S<sub>2</sub>Se<sub>2</sub>TaW (P-6m2)
functional: PBE+D3(BJ)
volume: 19 Å³ per atom

titanium(IV) oxide (I4<sub>1</sub>/amd), lattice fixed to that of HfO<sub>2</sub>
functional: GGA-PBE
mean distance to the nearest neighbour: 2.080 Å
mean distance from the Ti site to its 6 nearest neighbours: 2.081 Å

YSc2Al2N5 (R-3m)
functional: PET-OMat-S (machine-learned potential)
volume: 11 Å³ per atom

La<sub>3</sub>N<sub>3</sub>O<sub>4</sub>Si<sub>2</sub> (I-4m2)
functional: GGA-PBE
mean electron effective mass: 0.53 electron masses

GaAl2PAs2 (P3m1), +2% biaxial strain in the (0001) plane
functional: GGA-PBEsol
theoretical smallest direct gap: 1.066 eV

lithium magnesium nitride (Pnma), biaxially strained by -4.5% in the (100) plane
functional: GGA-PBEsol
energy relative to the unstrained cell: 33.13 meV/atom
mean in-plane stress, positive in tension: -11.93 GPa

sodium yttrium bromide (Fm-3m), at 6 GPa
functional: r²SCAN
lattice constant a: 10.45 Å
density: 3.713 g/cm³
mean distance to the nearest neighbour: 2.804 Å
shortest distance from Y to its first shell of neighbours: 2.651 Å
longest distance from Y to its first shell of neighbours: 2.651 Å
change in volume: -17.33 %

cobalt(II) chromite (F-43m)
functional: r²SCAN
theoretical band gap: 1.5 eV
observed: CoCr2O4 (Fd-3m): band gap 2.5 eV (single crystal, 10 K, optical conductivity onset from reflectivity)

AlN<sub>2</sub>W (P-6m2)
functional: rSCAN
density of states within about 0.4 eV of the Fermi level: 0.346 states/eV per atom

MoPF (P-6m2)
functional: r²SCAN+rVV10
net magnetic moment: 0.1 μB per atom

MoNbW<sub>2</sub> (Pm), +0.75% axial strain in the [100] direction
functional: PET-MAD-S 1.6 (machine-learned potential)
volume: 16 Å³ per atom

Al<sub>2</sub>GaInO<sub>6</sub> (Cm), (010) plane strained biaxially by +3%, remaining dimensions unchanged
functional: GGA-PBEsol
mean distance to the nearest neighbour: 1.878 Å
shortest distance from Ga to its first shell of neighbours: 1.838 Å
longest distance from Ga to its first shell of neighbours: 1.909 Å

C<sub>3</sub>CrMoTa (P3m1), biaxially strained by +1% in the (0001) plane
functional: GGA-PBE
volume: 10 Å³ per atom

As<sub>2</sub>O<sub>6</sub>Pb (P-31m)
functional: r²SCAN+rVV10
volume: 13 Å³ per atom

AlBNSb (P-6m2)
functional: vdW-DF-C09
volume: 16 Å³ per atom

Cs<sub>2</sub>F<sub>2</sub>GaH<sub>4</sub>Li (C2/m), +2% axial strain in the [001] direction
functional: GGA-PBEsol
mean electron effective mass: 0.60 electron masses

PbGe2Te3 (Immm)
functional: GGA-PBEsol
remark: doubtful
hole mass (harmonic mean over directions): 0.053 m_e

PtNiGe (Pm), -0.8% biaxial strain in the (010) plane
functional: GGA-PBE
lattice constant a: 6.445 Å
lattice constant b: 3.682 Å
lattice constant c: 7.283 Å
density: 12.55 g/cm³
mean distance to the nearest neighbour: 2.393 Å
shortest distance from Ge to its first shell of neighbours: 2.288 Å

geikielite (MgTiO3) (R-3)
functional: r²SCAN
remark: doubtful
hole mass (harmonic mean over directions): 2.462 m_e

CaFeSi2O6 (C2/c), -2.25% uniaxial strain along [001]
functional: GGA-PBEsol
volume: 11 Å³ per atom
observed: unstrained CaFeSi2O6 (C2/c): volume 11.35 Å³/atom (diffraction)

1T-tantalum disulphide, at 8 GPa
functional: r²SCAN+rVV10
volume: 17 Å³ per atom
observed: TaS2 (Fmm2) at ambient pressure: volume 35.06 Å³/atom (diffraction)

BeZnS2 (P3m1), -1.5% biaxial strain in the (0001) plane
functional: MACE-MPA-0 (machine-learned potential)
energy relative to the unstrained cell: 4.079 meV/atom
mean in-plane stress, positive in tension: -2.581 GPa

alpha-tin(II) oxide, biaxially strained by -1.5% in the (001) plane
functional: PBE+D3(BJ)
lattice constant a: 3.780 Å
lattice constant c: 4.800 Å
density: 6.523 g/cm³
mean distance to the nearest neighbour: 2.227 Å
shortest distance from Sn to its first shell of neighbours: 2.227 Å
longest distance from Sn to its first shell of neighbours: 2.227 Å
observed: unstrained SnO (B10 or B11 type, P4/nmm): a = 3.8, c = 4.82 Å; unstrained SnO (tetragonal, PbO (red) type, P4/nmm): density 6.4 g/cm³ (X-ray)

body-centered cubic platinum
functional: GGA-PBE
density of states within about 0.2 eV of the Fermi level: 1.015 states/eV per atom
mean Fermi velocity: 6.528 10⁵ m/s
energy relative to the fcc structure: 105.1 meV/atom

AlHgO<sub>2</sub> (R-3m), at 8 GPa
functional: PET-MAD-S 1.6 (machine-learned potential)
volume: 11 Å³ per atom

zirconium(IV) selenide (I4<sub>1</sub>/amd)
functional: MACE-MPA-0 (machine-learned potential)
formation energy: -1.2 eV per atom

cadmium diiodide, two-dimensional structure, biaxial in-plane strain ε = -1%
functional: r²SCAN
remark: doubtful
hole mass (harmonic mean over directions): 0.810 m_e

Cr<sub>2</sub>KLaO<sub>6</sub> (P4/mmm)
functional: DFT-LDA
net magnetic moment: 0.4 μB per atom

germanium(II) sulfide (R3m), biaxially strained by +1.5% in the (0001) plane
functional: PET-OMat-S (machine-learned potential)
energy relative to the unstrained cell: 2.333 meV/atom
mean in-plane stress, positive in tension: 1.071 GPa

Mn<sub>2</sub>NbNiO<sub>6</sub> (R3)
functional: MACE-MPA-0 (machine-learned potential)
remark: not the ground state
lowest optical phonon at the zone centre (negative if imaginary): -143.7 cm⁻¹

MoNbSe<sub>4</sub>, two-dimensional structure
functional: GGA-PBEsol
density of states within about 0.2 eV of the Fermi level: 0.668 states/eV per atom

vacancy-ordered double perovskite Cs2SnCl6 (Fm-3m)
functional: GGA-PBE
density: 3.184 g/cm³
mean distance to the nearest neighbour: 2.775 Å
lattice constant a: 10.76 Å
mean distance from the Cs site to its 12 nearest neighbours: 3.810 Å
observed: a = 10.37 Å (K2PtCl6 type (J1_1))